Simulation summary

Crystal & Space group & System & observed & Theory & Result \\
\hline
FeIr4Al3 & P4/mmm & - & - & r2SCAN meta-GGA & a 4.245 Å; c-axis length 5.979 Å; crystallographic density D_x 13.96 g/cm^3; average nearest-neighbor distance 2.594 Å \\
Nb5S2 & I4/mmm & - & - & rVV10 & a 3.349 Å; c-axis length 22.40 Å; crystallographic density D_x 6.989 g/cm^3; average nearest-neighbor distance 2.656 Å \\
MoRu2 intermetallic & #12 & +1% uniaxial strain along [100] & - & r2SCAN meta-GGA & a 10.07 Å; lattice constant b 2.721 Å; c-axis length 6.444 Å; crystallographic density D_x 11.57 g/cm^3; average nearest-neighbor distance 2.641 Å; shortest center-to-vertex distance in the Ru coordination polyhedron 2.630 Å \\
C6H16O4P2 & P-1 & - & a = 5.109, b = 6.242, c = 8.88 Å (single crystal, 294.2 K, single-crystal X-ray diffraction, on the paper's own axes) & HSE06+D3 & a 4.937 Å; lattice constant b 6.239 Å; c-axis length 8.820 Å; crystallographic density D_x 1.449 g/cm^3; average nearest-neighbor distance 1.117 Å; shortest center-to-vertex distance in the C coordination polyhedron 1.092 Å \\
C3F6 & #2 & at 2 GPa & - & r²SCAN+D3(BJ) & a 5.645 Å; lattice constant b 5.946 Å; c-axis length 6.153 Å; crystallographic density D_x 2.531 g/cm^3; average nearest-neighbor distance 1.325 Å; shortest center-to-vertex distance in the F coordination polyhedron 1.301 Å \\
cesium potassium thallium selenide (CsKTl2Se4) & #97 & I422 order with 100% unlike pairs & - & HSE06 hybrid DFT & a 8.538 Å; c-axis length 7.244 Å; crystallographic density D_x 5.639 g/cm^3; average nearest-neighbor distance 2.918 Å \\
platinum palladium silicide (PtPdSi2) & #11 & +3.6% biaxial strain in the (010) plane & - & r2SCAN meta-GGA & a 5.780 Å; lattice constant b 3.398 Å; c-axis length 6.241 Å; crystallographic density D_x 9.692 g/cm^3; average nearest-neighbor distance 2.452 Å; shortest center-to-vertex distance in the Pd coordination polyhedron 2.456 Å \\
TaNiGa intermetallic & #189 & +1% biaxial strain in the (0001) plane & - & r2SCAN meta-GGA & a 6.356 Å; c-axis length 3.644 Å; crystallographic density D_x 12.09 g/cm^3; average nearest-neighbor distance 2.479 Å; shortest center-to-vertex distance in the Ga coordination polyhedron 2.406 Å; maximum distance from Ga to its first-shell neighbors 2.440 Å \\